According to r2SCAN+rVV10, NbS₂ in P6₃/mmc, hexagonal (remark: doubtful) has a density of states within about 0.4 eV of the Fermi level of 0.660 states/eV per atom. At the DFT (LDA) level, a neutral Si vacancy (site 1 of 7) in CGe4Si7 in Cm (36-atom cell) shows a density of states within about 0.4 eV of the Fermi level of 0.183 states/eV per atom. At the MACE-MPA-0 (machine-learned potential) level, YCuOTe in P3m1, trigonal shows a shear modulus (Hill average) of 17.87 GPa, a Young's modulus (Hill average) of 48.87 GPa, an elastic constant C11 of 112.7 GPa, an elastic constant C12 of 67.77 GPa, an elastic constant C13 of 27.84 GPa and an elastic constant C33 of 93.74 GPa. According to revPBE, a neutral copper vacancy (next to 5 Al and 7 Cu) in Cu₃Al in P2₁/m, monoclinic (32-atom cell, Cu-rich) (remark: doubtful: it includes the strain energy of another functional's geometry) has a defect formation energy of 0.9 eV. At the SevenNet-l3i5 (machine-learned potential) level, Ta₂O₅ (010) in Cmmm, orthorhombic (19.5 Å film) shows a surface energy of 0.7 J/m². At the PBE+SOC level, an arsenic substitutional on selenium (site 2 of 3) in TaMoSSe₃ in P3m1, trigonal (under +1% of biaxial strain in the (0001) plane, 8.33% As) shows a density of states within about 0.4 eV of the Fermi level of 0.390 states/eV per atom. According to DFT-PBEsol, the (110) surface of rock-salt ZrN in Fm-3m (9.7 Å film) has a mean distance to the nearest neighbour of 2.200 Å, a distance between the film's outermost nuclei of 7.881 Å and a shortest distance between two atoms of 2.157 Å. At the DFT (r2SCAN) level, neutral hydrogen at an interstitial site in NaCl-type ScC (54-atom cell, Sc-rich) shows a defect formation energy of -0.8 eV. According to DFT-PBE, a neutral silicon vacancy (4-fold site) in spinel Si₃N₄ (28-atom cell, Si-rich) has a defect formation energy of 9.1 eV. According to MACE-MPA-0 (machine-learned potential), a neutral As-on-In antisite (next to 1 As and 3 P) in In2Ga3PAs4 in Cm (30-atom cell, from the pure elements) has a defect formation energy of 1.5 eV. According to PBE+D3, the (11-20) surface of In2NP in P3m1 (3.9 Å film) has an electron affinity of 3.9 eV. At the DFT (r2SCAN) level, YTh₃P₈ in Pm, monoclinic shows a density of states within about 0.4 eV of the Fermi level of 0.365 states/eV per atom. According to DFT-PBE, neutral interstitial oxygen in ordered Hf₀.₂₅Zr₀.₇₅O₂ in I4̄2m, tetragonal (24-atom cell, from the pure elements) has a defect formation energy of 1.9 eV. At the DFT (r2SCAN) level, Tl₄V₂O₇ (101̄0) in P3̄m1, trigonal (5.3 Å film) shows a surface energy of 0.3 J/m². At the HSE06@PBE level, a sheet of ordered InTe₀.₂₅Se₀.₂₅S₀.₅ in Cm, monoclinic (3 layers) (remark: doubtful) shows an ionization potential of 5.5 eV. In experiments on MoAlB (Cmcm), a = 3.212, b = 13.985, c = 3.102 Å (diffraction, on the paper's own axes). At the DFT-PBEsol level, MoAlB MAB phase in Cmcm shows a lattice constant a of 3.187 Å, a lattice constant b of 13.97 Å and a lattice constant c of 3.093 Å. According to DFT-PBEsol, SnS2 in Fd-3m has a volume of 23 Å³ per atom. At the HSE06@PBE level, ordered AlP₀.₅Sb₀.₅ (010) in Cm, monoclinic (10.4 Å film) shows an electron affinity of 4.2 eV. At the rev-vdW-DF2 level, Hf2TiSe6 in C2/m shows a volume of 24 Å³ per atom. At the DFT-PBE level, SnSi3Ge3C in Cm shows a density of states within about 0.4 eV of the Fermi level of 0.167 states/eV per atom. Experiment gives HfSiO4 (amorphous) a band gap of 6.0 eV. According to HSE06@PBE, HfSiO₄ in Cmmm, orthorhombic has a calculated widest gap near the Fermi level of 3.702 eV and a calculated gap between filled and empty levels of 3.702 eV. At the DFT-PBEsol level, a neutral titanium vacancy in beta-Ti₃Au in Pm3̄n, cubic (32-atom cell, Au-rich) shows a defect formation energy of 2.1 eV. At the PBEsol+D3 level, a sheet of Ga2TeS in R3m (4 layers) (remark: doubtful: the gap is so narrow that the bands may be crossed or inverted) shows a calculated smallest direct gap of 0.017 eV. At the rev-vdW-DF2 level, Ag substituting for Zn in NiZnSn2 in P-3m1 (under -2% of biaxial strain in the (0001) plane, 25% Ag) shows a density of states within about 0.4 eV of the Fermi level of 0.410 states/eV per atom. According to DFT-PBEsol, a (110) film of Fe (about 14 Å thick, with Ni for the outermost Fe) has a density of states within about 0.2 eV of the Fermi level of 1.025 states/eV per atom, a spin polarisation near the Fermi level of 6.16 % and a largest spin moment on one atom of 2.462 μB. According to revPBE, Ga₄Al₃As₇ in Cm, monoclinic has a calculated widest gap near the Fermi level of 0.971 eV and a calculated gap between filled and empty levels of 0.971 eV. According to SCAN, a neutral hafnium vacancy (next to 4 S and 2 Se) in a sheet of HfSSe (36-atom cell) (remark: doubtful: the moment doesn't fit the electron count, so bands are partly filled on this k-mesh) has a net spin moment of the cell of 2.489 μB and a largest spin moment on one atom of 0.424 μB. According to PET-MAD-S 1.6+D3(BJ) (machine-learned potential), Zr substituting for Hf in HfNI in R-3m (1 in 8) has a substitution energy of 0.0 eV. According to PET-MAD-S 1.6+D3(BJ) (machine-learned potential), Mg₃Cd₃Te₅S in P31m, trigonal has a volume of 32 Å³ per atom. At the DFT (r2SCAN) level, Lu₄SO₅ in C2, monoclinic (remark: doubtful) shows a hole mass (harmonic mean over directions) of 1.511 m_e. According to PBEsol+D3, the (100) surface of MgZn4S5 in I-4 (12.8 Å film) has an ionization potential of 5.9 eV. According to PET-OMat-S (machine-learned potential), zinc blende CdTe (110) (4.6 Å film) has a surface energy of 0.2 J/m².